Simulation summary

PBEsol+SOC gives ZrNbC2 (R3m) a density of states within about 0.2 eV of the Fermi level of 0.530 states/eV per atom and a mean Fermi velocity of 2.888 10⁵ m/s.
r2SCAN predicts that KSnH (Ama2, #40) has a mean electron mass of 0.47 m_e.
rev-vdW-DF2 predicts that SnBiO$_{2}$Br (I4mm, #107) has a mean electron mass of 0.28 m_e.
PBEsol gives GdAlO$_{3}$ (R$\bar{3}$c, #167) an energy of formation of -3.4 eV/atom. Experimentally, GdAlO3 (perovskite, Pnma) has a formation enthalpy of -1785 kJ/mol (298 K).
PBEsol predicts that Rb2NaGaI4 (P2/m) has a computed band gap of 2.8 eV.
PBEsol gives YCoSn2 (Cmcm) a density of states within about 0.2 eV of the Fermi level of 0.507 states/eV per atom, a shear modulus (Hill average) of 44.21 GPa, a Young's modulus (Hill average) of 115.3 GPa, a Poisson's ratio (Hill average) of 0.304, a longitudinal speed of sound in a polycrystal of 4.433 km/s and a transverse speed of sound in a polycrystal of 2.352 km/s.
PBEsol predicts that Ag2SnPbBr6 (Cm) (+1% biaxial strain in the (001) plane) has a volume of 35 Å³/atom.
r²SCAN+SOC gives Sr$_{5}$CaAg$_{4}$Li$_{2}$ (C2/m, #12) a computed band gap of 0.0 eV.
HSE06 predicts that Zr$_{4}$CN (Cmmm, #65) has an elastic Debye temperature of 527.4 K.
PET-OMAD-S (machine-learned potential) predicts that Ti$_{4}$C$_{2}$SbP (P$\bar{6}$m2, #187) (remark: without LO-TO splitting) has a top optical phonon of 592 cm-1.
DD-PBE0 predicts that Cd5HgZn2S8 (P3m1) (on the lattice of Cd5HgZn2Se8) has a computed smallest direct gap of 1.541 eV.
HLE17 predicts that Sr6SeSTe4 (C2/m) has a computed band gap of 2.6 eV.
HSE06 gives GeCu$_{3}$ (P6$_{3}$/mmc, #194) an energy of formation of 0.0 eV/atom.
PBEsol+D3(BJ) gives RbNa$_{2}$P (Pmmn, #59) a lowest optical phonon at the zone centre (negative if imaginary) of 45.22 cm⁻¹.
HSE06 predicts that BaTi$_{2}$P$_{2}$ (I4/mmm, #139) has a computed band gap of 0.0 eV.
PET-OMat-S (machine-learned potential) predicts that Ta$_{3}$CuAl$_{2}$ (P2/m, #10) (remark: without LO-TO splitting) has a top optical phonon of 335 cm-1.
PBEsol gives AuZnGe (F$\bar{4}$3m, #216) a lowest optical phonon at the zone centre (negative if imaginary) of 137.1 cm⁻¹, an electron-phonon coupling constant λ of 0.584 and an electrons' mean free path at 300 K of 9.322 nm.
PET-OMat-S (machine-learned potential) gives CaNi$_{4}$O$_{8}$ (R$\bar{3}$m, #166) (-1.5% axial strain along [0001] at fixed cross-section) (remark: without LO-TO splitting) a top optical phonon of 622 cm-1.
MACE-MPA-0 (machine-learned potential) gives CdPbGeO$_{4}$ (Pmc2$_{1}$, #26) (biaxial ε$_{∥}$ = +1.6%, (100) plane) a lowest optical phonon at the zone centre (negative if imaginary) of -26.44 cm⁻¹.
vdW-DF3-opt2 gives TiIrRhPb (I-4m2) a volume of 16 Å³/atom.
r2SCAN predicts that PdNiO2 (R-3m) (-0.5% biaxial strain in the (0001) plane) has a lattice constant a of 2.844 Å, a lattice constant c of 17.96 Å, a density of 7.805 g/cm³, a mean distance to the nearest neighbour of 1.939 Å, a shortest distance from Ni to its first shell of neighbours of 1.917 Å and a longest distance from Ni to its first shell of neighbours of 1.917 Å.
LDA predicts that SrPd$_{2}$Si$_{2}$ (I4/mmm, #139) has a volume of 18 Å³/atom.
HSE06 gives Cd$_{2}$Mg$_{2}$S$_{3}$Se (Pmm2, #25) a volume of 25 Å³/atom.
LDA gives Ca$_{2}$Ge$_{3}$O$_{8}$ (C2/m, #12) a computed band gap of 3.1 eV.
HSE06 predicts that KRb3Sr4As4 (I4mm, No. 107) has an energy of formation of -0.9 eV/atom.
PBEsol gives BeZn3TeS3 (R3m) a lowest optical phonon at the zone centre (negative if imaginary) of 78.14 cm⁻¹, a mean electronic relative permittivity of 6.696 and a long-wavelength refractive index (mean over directions) of 2.588.
GFN1-xTB (tight binding) predicts that CGe$_{2}$Si$_{5}$ (I$\bar{4}$2m, #121) ([110], [001] shear strain component = +1.5%) (remark: without LO-TO splitting) has a top optical phonon of 521 cm-1.
vdW-DF2 gives Sb2S2Te (R3m) (remark: doubtful) a hole mass (harmonic mean over directions) of 0.413 m_e.
optB88-vdW predicts that Sn5S2Se2Te (R3m) (remark: doubtful: the gap is so narrow that the bands may be inverted) has a mean electron mass of 0.14 m_e.
MS-B86bl gives Au$_{3}$Cd (Pm$\bar{3}$m, #221) a volume of 18 Å³/atom. Experimentally, Au3Cd (P4/mmm) has a volume of 17.46 Å³/atom (diffraction).
r2SCAN predicts that Mg6ZnAl (Pm-3) has an energy of formation of 0.0 eV/atom.
PBEsol predicts that RbCa$_{2}$TaO$_{5}$ (Immm, #71) has a computed band gap of 3.2 eV.